Formula; Symmetry; System; Method; Remark; Result; experiment
tetragonal Pb3 S1 Se4 Sn2; I4/mmm, tetragonal; -; HSE06; doubtful: it includes the strain energy of another functional's geometry; enthalpy of formation -0.51 eV per atom; -
(110) tetragonal Mg1 Sc4 Y5 surface; P4/mmm, tetragonal; d_slab = 9.7 Å; HSEsol; -; electron work function 2.83 eV; -
monoclinic Cr3 Mn3 O8; C2/m, monoclinic; -; N12; "not the ground state; doubtful: the moment doesn't fit the electron count, so bands are partly filled on this k-mesh"; calculated energy separation between the highest filled and lowest empty states 0.000 eV; -
Mn2Al; I4/mmm; -; HSE06; -; "near-Fermi-level density of states (DOS, window half-width ≈ 0.2 eV) 0.754 states/eV per atom; Fermi-surface average of vF 3.183 10⁵ m/s"; -
NiCu2Sn4; C2/m; -; vdW-DF2; doubtful: it includes the strain energy of another functional's geometry; enthalpy of formation 0.26 eV per atom; -
tetragonal F6 Na1 Pd1 Tl2; I4/mmm, tetragonal; -; PET-MAD-S 1.6 (machine-learned potential); -; "single-crystal elastic constant C44 17.85 GPa; ν (Hill average) 0.298; speed of sound (longitudinal, polycrystalline) 3.337 km/s; polycrystalline transverse sound velocity 1.790 km/s; elastic Debye temperature θD 238.0 K"; -
(001) orthorhombic Ag1 As1 S1 surface; Pnma, orthorhombic; d_slab = 5.9 Å; r2SCAN; -; calculated band gap 0.00 eV; -
GaAl3As2P2; Pm; neutral Ga vacancy, 32-atom cell, from the pure elements; PBEsol; doubtful; E_form 4.41 eV; -
tetragonal ordered In₀.₂₅Ga₀.₅Al₀.₂₅P; P4̄2m, tetragonal; Hg_{Ga}, site fraction 1/8; PBEsol; doubtful; ΔE_sub 1.69 eV; -
(010) monoclinic ordered Cs₀.₄Li₀.₆I surface; C2/m, monoclinic; d_slab = 7.0 Å; HSE06; -; calculated smallest direct gap 4.389 eV; -
AgCu6; R-3; -; EAM (force field); -; atomic volume 12.7 Å3/atom; -
wurtzite-derived Mg₂PN₃; -; Cd_{P}, 25% Cd substitution; WC; -; "calculated largest energy gap near the Fermi level 2.538 eV; calculated energy separation between the highest filled and lowest empty states 0.000 eV"; undoped Mg2PN3 (Cmc21): band gap = 5.0 eV (powder, diffuse reflectance)